First-principles data

As measured, Ge2SSe (alloy, Pnma) has an ionisation energy of 5.6 eV (XPS). rVV10 gives a sheet of Ge2SSe (space group Pmc21, #26) (N = 3 layers) (remark: doubtful) an ionization potential of 4.69 eV. HSE06@PBE gives the (100) surface of Ga3PAs2 (space group Imm2, #44) (t_film = 3.9 Å) an ionization potential of 5.74 eV. PBE predicts that a sheet of SnPb3Se4 (remark: doubtful) has an ionization potential of 4.25 eV. PBEsol gives the (110) surface of zinc-blende SiGe (space group F-43m) (9.8 Å film, hydrogen-capped) an ionization potential of 4.47 eV. When CsI (Pm-3m) is measured, the ionisation energy is 6.4 eV (photoemission threshold). HSE06 gives the (110) surface of CsCl-type CsI (space group Pm-3m) (15.9 Å film) an ionization potential of 5.62 eV. PBEsol predicts that the (010) surface of Na3PN2O6 (space group Imm2, #44) (t_film = 10.5 Å) has an ionization potential of 5.29 eV. Measurements on CdS (P63mc) find an ionisation energy of 7.21 eV. PBE predicts that the (10-10) surface of wurtzite CdS (t_film = 18.1 Å) has an ionization potential of 5.96 eV. PBE predicts that the (010) surface of K2PtS2 (space group Immm, #71) (t_film = 6.9 Å) has an ionization potential of 3.85 eV. Experiment gives GaN (P63mc) an ionisation energy of 7.5 eV (p-type; sum of electron affinity and band gap). vdW-DF-cx gives the (10-10) surface of GaN (t_film = 8.3 Å) an ionization potential of 5.71 eV. Measurements on GaS (P63/mmc) find an ionisation energy of 6.5 eV (ultraviolet photoemission in ultrahigh vacuum). HSE06 gives a sheet of GaS (space group R-3m) (1 layer) an ionization potential of 6.85 eV. HSE03 gives the (100) surface of Ge2Si (space group I-4m2) (8.0 Å film, hydrogen-capped) an ionization potential of 4.85 eV. PBE gives the (11-20) surface of Ga3Al2P5 (space group R3m) (7.8 Å film) an ionization potential of 5.53 eV. PBE gives the (001) surface of Na2CuInP2 (space group P-4m2, #115) (t_film = 7.1 Å) an ionization potential of 2.23 eV. As measured, AlN (P63mc) has an ionisation energy of 9.5 eV (air-exposed epitaxial film, unchanged after sputter and anneal, synchrotron ARUPS). LAK predicts that the (110) surface of B1 AlN (t_film = 10.0 Å) has an ionization potential of 4.72 eV. LDA gives the (11-20) surface of SnGe3 (space group P3m1) (6.3 Å film, hydrogen-capped) an ionization potential of 5.03 eV. PW91 predicts that the (110) surface of SnSe2 (space group I-42d, #122) (t_film = 8.9 Å) has an ionization potential of 6.15 eV. HSE06@PBE predicts that the neutral Te vacancy (next to 3 Bi) in a sheet of Bi2Sb2Se3Te3 (20-atom simulation cell) (remark: doubtful) has an ionization potential of 4.85 eV. HSE06 predicts that the (10-10) surface of AgHF2 (space group R-3m, #166) (t_film = 8.9 Å) has an ionization potential of 7.66 eV. PBE+D3 gives the (010) surface of Li4GeSiS6 (space group Cm) (5.9 Å film) an ionization potential of 5.82 eV. When the (110) surface of GaP (F-43m) is measured, the ionisation energy is 6.01 eV ((110) face). PBE gives the (110) surface of zinc-blende GaP (space group F-43m) (7.7 Å film) an ionization potential of 5.42 eV. PBEsol gives the (11-20) surface of GaVC2 (space group R3m, #160) (t_film = 9.8 Å) an ionization potential of 4.52 eV. PBE predicts that the (010) surface of MgZn3O4 (space group Amm2) (11.9 Å film) has an ionization potential of 5.89 eV. PBE predicts that a Se substitutional on Te in a sheet of WTe2 (1 in every 24 substituted) has an ionization potential of 4.66 eV. HSE06@PBE gives the (10-11) surface of CaAl2Si2-type BaCd2As2 (space group P-3m1, #164) (t_film = 13.9 Å) an ionization potential of 4.64 eV.